First-principles data

At the r²SCAN level, melilite-type Y2Be2GeO7 shows an E_form of -3.12 eV per atom.
At the RPBE level, the (101) face of RhSe2 (rhodium diselenide) (Pnma) (remark: on (101), C next to Rh, H to Se) shows a dissociative chemisorption energy of CH4 with fragments on neighbouring sites at the RPBE level of 1.47 eV.
At the a hybrid's calculation of manganese's light (HSE06 ΔSCF on r2SCAN+U's structure, scaled to measurement) level, B2 Ca1 O6 Si1 (R-3) shows a Mn²⁺ emission energy of 2.389 eV.
According to HSE, La1 O1 Sb1 Se2 (P21/m) has a computed smallest valence-to-conduction band separation at the same k-point of 0.16 eV and a computed energy gap including spin-orbit interaction of 0.14 eV. When La1 O1 Sb1 Se2 (P4/nmm) is measured, the band gap is 1.0 eV (powder, diffuse reflectance).
At the HSE level, AlSiCN (P3m1) shows a volume per atom of 10.3 A^3/atom.
At the r²SCAN level, Cu1 Zn3 (P63/mmc) shows a G-modulus of 57 GPa and a Young modulus of 148 GPa.
At the HSE06 with spin-orbit coupling where it matters, over all directions level, O20 Sb12 Sn1 (I23) shows a me* of 0.63 m_0.
At the r²SCAN level, orthorhombic lithium thioindate shows an E_form of -1.14 eV per atom.
At the r2SCAN+rVV10 level, Ag1 Ga1 Se4 Sn1 (I-4) shows a calculated density of 5.42 g/cm^3, a formation energy ΔEcp relative to the most competing phases of 11 meV/atom and an E_coh of 3.38 eV per atom. When Ag1 Ga1 Se4 Sn1 (tetragonal) is measured, the density is 5.419 g/cm³ (calculated from X-ray cell).
According to r2SCAN, against HSE06's band edges, In incorporated on the Te sublattice (InTe) in α-tellurium dioxide (P41212) has a donor level below the CBM of 3.37 eV, an acceptor level above the VBM of 0.78 eV, an energy separation between the deepest defect level and the nearest band edge of 0.78 eV, a defect-related photoluminescence (PL) peak energy of 2.25 eV and a classical energy barrier to non-radiative capture at the defect of 1.15 eV.
According to G0W0 with spin-orbit coupling, Hf1 O5 Te1 (Cc) has a computed E_gap of 3.57 eV.
At the r2SCAN+rVV10 level, CrB-type molybdenum monoboride shows an E_form of -0.53 eV per atom. Experiment gives MoB (I41/amd) a formation enthalpy of -103.9 kJ/mol (powder, 298 K).
At the r2SCAN+rVV10 level, the (111) surface of K2GeSe3 (P-1) (remark: perhaps lowered by a distortion) shows a surface energy σ of 0.25 J m-2.
At the r²SCAN level, Al3 Fe1 Rh6 (P21/m) shows an E_form of -0.68 eV per atom.
According to HSE, O6 Sn3 W1 (C2/c) has a magnetization M of 0.00 μB per atom.
According to r²SCAN, Zn3MoN4 (Pmn21) has a r2SCAN electronic dielectric constant of 7.04.